compound	space group	system	method	remark	result	measured
CePdBi intermetallic	P6_3/mmc	-	HISS	-	net magnetic moment μ 0.34 Bohr magnetons per atom	-
W5Mo4 intermetallic	I4/mmm	ε_biax = -2% in the (100) plane	PBEsol	-	volume per atom 15.1 Å^3/atom	-
ScGaN2	P2/m	-	r²SCAN0	-	calculated band gap 3.46 eV	-
cesium rubidium vanadium nitride CsRbV2N4	F-43m	-	PET-OMAD-S (machine-learned potential)	doubtful: the cell and its end members may not have kept one structure	formation energy referenced to the Fd-3m phases of RbVN2 and CsVN2 -0.797 meV per atom	-
calcium aluminum arsenide Ca4AlAs	P4/mmm	-	BEEF-vdW	-	frequency of the lowest Γ-point optical mode (negative values denote imaginary frequencies) 67.85 1/cm	-
rubidium sodium hydride RbNaH2	Amm2	-	SevenNet-l3i5 (machine-learned potential)	-	formation energy from the elements -0.10 eV/atom	-
ZrW intermetallic	Fd-3m	-	PET-OMAD-S (machine-learned potential)	-	formation energy from the elements 0.13 eV/atom	-
cadmium mercury zinc selenide CdHgZn2Se4	P3m1	[11-20]–[1-100] shear strain: +2.25%	PET-OMAD-S (machine-learned potential)	without LO-TO splitting	highest-frequency Γ mode without LO–TO splitting 223 1/cm	-
scandium palladium magnesium silicide Sc3Pd2Mg3Si	P-62m	-	PET-OMAD-S (machine-learned potential)	doubtful: it relaxed to a cell whose proportions differ from the given one's by over 8%	bulk elastic modulus 80 GPa	-
InGa4P3As2	R3m	under 1.5 GPa pressure	optB86b-vdW	-	volume per atom 22.2 Å^3/atom	-
CaAl2Te4	P4/nbm	-	r2SCAN	-	ε(0) 13.0	-
Hg3ZnS2Te2	Pmm2	+2.4% biaxial strain in the (001) plane	PET-OMat-S+D3(BJ) (machine-learned potential)	without LO-TO splitting	highest-frequency Γ mode without LO–TO splitting 238 1/cm	-
VMnIn2 intermetallic	F-43m	-	HISS	-	DOS within ~0.2 eV of EF 0.527 states/eV per atom; degree of spin polarisation around EF 9.06 %; largest atomic spin magnetic moment 4.889 Bohr magnetons	-
Ra2AsI	R-3m	-	PET-MAD-S 1.6 (machine-learned potential)	-	frequency of the lowest Γ-point optical mode (negative values denote imaginary frequencies) 32.66 1/cm	-
Be3CdS2Se2	R3m	-	DD-r²SCANH	-	calculated band gap 2.59 eV	-
calcium tin oxide CaSnO3	R-3	+2% (0001) biaxial strain, out-of-plane dimension fixed	rigid-ion Morse (force field)	-	ΔE vs. the undeformed cell 11.40 meV per atom; half-trace of the in-plane stress tensor (compression negative) 6.536 GPa	-
V3NbC2N2	Pmm2	-	PBEsol+SOC	-	net magnetic moment μ 0.03 Bohr magnetons per atom	-
NbTiGeSi3	C2	-	r²SCAN+D3(BJ)	-	DOS within ~0.2 eV of EF 0.239 states/eV per atom	-
Cd4HgS4Te	Imm2	-	HSE06	-	volume per atom 27.4 Å^3/atom	-
alpha-Sr2VO4	-	ε_biax = +3% in the (001) plane	rMS-RPBEl	-	calculated band gap 0.00 eV	Sr2VO4 (I4/mmm): band gap 0.2 eV (film, optical conductivity)
Zn4S2SeTe	I-4	-	PBEsol	-	calculated band gap 1.44 eV	-
titanium nickel gallium carbide Ti4NiGaC2	P-6m2	-	MACE-MPA-0 (machine-learned potential)	-	volume per atom 13.0 Å^3/atom	-
Al3BSb4	Amm2	-	LDA+SOC	-	calculated band gap 0.00 eV	-
Nb2PtNi	P4/mmm	-	LDA	-	frequency of the lowest Γ-point optical mode (negative values denote imaginary frequencies) 119.8 1/cm	-
HfZrCGe	P-6m2	-	PBEsol	-	DOS within ~0.2 eV of EF 0.341 states/eV per atom; modulus of rigidity (Hill average) 98.30 GPa; polycrystalline Young's modulus (Hill) 244.9 GPa; C11 276.6 GPa; C12 86.80 GPa; C13 110.6 GPa	-
Ag2AsS3	Imm2	-	TM	doubtful: it relaxed to a cell whose proportions differ from the given one's by over 8%	volume per atom 21.7 Å^3/atom	-
Be2Mg2Se3Te	R3m	-	PBEsol+D3(BJ)+U	-	volume per atom 22.0 Å^3/atom	-
CaCuZn2	R3m	-	HSE06	-	DOS within ~0.2 eV of EF 0.405 states/eV per atom; mean carrier speed at the Fermi energy 8.225 10⁵ m/s	-
half-Heusler ZrRhBi	-	+2% (001) biaxial strain, out-of-plane dimension fixed	optB88-vdW	-	ΔE vs. the undeformed cell 14.79 meV per atom; half-trace of the in-plane stress tensor (compression negative) 5.110 GPa	-
potassium gallium silicide KGaSi	P6_3/mmc	-	PBEsol	-	formation energy from the elements -0.12 eV/atom	-
In3GaS3Se3	R3	ε_biax = -3% in the (0001) plane	SOGGA	without LO-TO splitting	highest-frequency Γ mode without LO–TO splitting 307 1/cm	-
Nb5Ag intermetallic	Cmmm	constrained to the Nb5Cu lattice	r²SCAN+rVV10	-	DOS within ~0.2 eV of EF 0.885 states/eV per atom	-